According to vdW-DF2, sillenite bismuth silicon oxide has an isotropic modulus of rigidity of 25.4 GPa, a polycrystalline elastic modulus E of 65.2 GPa, an isotropic Poisson's ratio of 0.284, an elastic tensor component C11 of 101 GPa, an elastic tensor component C12 of 24.9 GPa and an elastic tensor component C13 of 24.9 GPa. As measured, it has a shear modulus of 33 GPa, a Young's modulus of 84 GPa, a Poisson's ratio of 0.28, a C11 of 128 GPa (295 K) and a C12 of 30.2 GPa.
At the revTPSS level, MnP-type cobalt monophosphide shows a bulk modulus B of 222 GPa.
According to r2SCANh, L12 trinickel aluminide has an elastic tensor component C33 of 272 GPa, an elastic tensor component C44 of 157 GPa and an elastic tensor component C66 of 157 GPa. In experiments on Ni3Al (Pm-3m), the C44 is 125.8 GPa (cubic L12, single crystal).
According to DFT-HSE06, NiNb2O6 (Pbcn) has a μ_spin(Ni) of 1.72 μB.
At the r2SCAN with independent particles and HSE06's gap, where absorption reaches 1 per μm level, Eu2W3O12 (C2/c) (on the r2SCAN structure) shows a calculated optical bandgap of 3.31 eV.
According to TASK, NaSc(SeO3)2 (Pnma) (on the r2SCAN structure) has a calculated E_gap of 4.94 eV. When it is measured, the optical gap is 5.5 eV (298 K, UV-vis diffuse reflectance).
According to DFT-PBEsol, tetragonal barium titanate (P4mm) has a formation enthalpy of -3.22 eV atom⁻¹. Experimentally, it has a formation enthalpy of -1659.8 kJ/mol (298 K).
At the rVV10 level, Hg3Se2Br2 (C2/m) shows a mean atomic volume of 30.2 A^3/atom. In the lab, it shows a volume of 28.79 Å³/atom (diffraction).
According to DFT-PBEsol, MgNb2O6 (magnesium niobate) (Pbcn) (remark: of the electrons alone, at long wavelengths) has a refractive index n of 2.22 and a Δn of 0.221.
At the revTPSS level, rhombohedral boron carbide (R-3m) shows a formation enthalpy of -0.03 eV atom⁻¹. As measured, B4C (R-3m) has a formation enthalpy of -17.1 kcal/mol (298 K).
According to revPBE, argyrodite Ag8GeS6 (remark: it relaxed far from the starting structure) has an a-axis length of 15.448 Å, a b of 7.774 Å and a unit-cell parameter c of 10.947 Å. In the lab, Ag8GeS6 (Pna21) shows a = 15.147, b = 7.469, c = 10.584 Å (powder X-ray diffraction, on the paper's own axes).
At the HSE06 with spin-orbit coupling level, Li2In2SiSe6 (Cc) (on the r2SCAN+rVV10 structure) shows a calculated minimum direct energy gap of 2.40 eV. In experiments on it, the optical gap is 2.54 eV (at an unstated temperature).
According to LAK, olivine lithium nickel phosphate has an a-axis length of 10.112 Å, a b of 5.893 Å and a unit-cell parameter c of 4.688 Å. In the lab, it shows a = 10.032, b = 5.854, c = 4.677 Å (olivine, single crystal, 300 K, Pnma setting, diffraction, on the paper's own axes).
At the r2SCAN+D3 level, half-Heusler ZrCoSb (F-43m) shows a mean atomic volume of 18.3 A^3/atom.
According to AM05, LiCrGe2O6 (P21/c) (remark: in its own antiferromagnetic order) has a net magnetic moment μ of 0.00 μB/atom.
According to BEEF-vdW, BaV2O6·H2O (P212121) has a bulk modulus B of 26 GPa.
According to r2SCAN with independent particles and HSE06's gap, at long wavelengths, Ba5Nb4O15 (P-3m1) (on the r2SCAN structure) has a refractive index n of 2.13 and a Δn of 0.0984.
According to revPBE+D3, Cd4P2I3 (Pbca) has a formation enthalpy of -0.30 eV atom⁻¹.
According to revPBE+D3, tolbachite (copper(II) chloride) (C2/m) has a μ_spin(Cu) of 0.48 μB. Experiment gives it an ordered moment of 0.5 μB (monoclinic layered, for Cu, 2 K, neutron powder diffraction).
At the vdW-DF3-opt2 level, Ba2ZnWO6 (barium zinc tungstate) (Fm-3m) shows an a-axis length of 8.124 Å. As measured, it has a = 8.116 Å.
According to r2SCAN+U, with HSE06's ε∞, RbCoF3 (rubidium cobalt fluoride) (Pm-3m) has an εs of 6.2. In the lab, it shows a static permittivity of 6.14 (capacitance at 100 kHz).
According to rev-vdW-DF2, Tm2ZnS4 (Pnma) has a formation enthalpy of -1.78 eV atom⁻¹.
At the LAK level, monoclinic chromium(II) sulfide (remark: in its own antiferromagnetic order) shows a net magnetic moment μ of 0.00 μB/atom.
At the HSEsol level, body-centered orthorhombic beryllium hydride shows a mean atomic volume of 7.4 A^3/atom. When it is measured, the volume is 8.09 Å³/atom (diffraction).